Crystal	Space group	System	Theory	Remark	Calculated band gap [eV]	expt.
ZrPtGe	F4̄3m	at 4 GPa	GW (G0W0@PBE)	-	1.71	-
sphalerite-type cadmium(II) selenide	-	-	DFT (PBEsol)	-	0.48	band gap = 1.7 eV (zincblende, 300 K)
γ-gallium monoselenide	R3m	+2% equibiaxial strain in (0001)	PBE0@PBE	doubtful: the step to a band edge, which was taken from another method's bands, may not hold here	1.21	unstrained GaSe (R3m): band gap = 2.1 eV (Photoluminescence)
Li₄NiPdAs₄	C2/m	-	DFT (PBEsol)	-	0.00	-
HfSiO4	I41/amd	+3% shear strain between [110] and [001]	DFT (PBEsol)	-	5.33	unstrained HfSiO4 (amorphous): band gap = 6.0 eV
Al₂BN₃	P3m1	-	HSE06@PBE	-	5.73	-
PbPd3Se4	Pmmm	on the lattice of PbPd3S4	DFT (PBEsol)	-	0.00	-
GeSi₅	Imm2	applied [100]–[001] shear of +1.2%	HSE06@PBE	-	1.05	-
WMoS₂Se₂	Pm	-1.5% equibiaxial strain in (001)	HSE06@PBE	-	1.38	WMoS2Se2 (alloy, P63/mmc): optical gap = 1.74 eV (nanostructure, UV-Vis absorbance)
zirconium disulphide (ZrS₂)	P2₁/c	[001] axis strained by +1.5%, remaining dimensions unchanged	GFN1-xTB (tight binding)	-	0.73	unstrained ZrS2 (P-3m1): band gap = 1.82 eV
Zn₈S₅Se₃	P3m1	-1% equibiaxial strain in (0001)	DFT (PBEsol)	-	1.39	-
Hf₃SnO₈	I4̄2m	-	AM05	-	3.55	-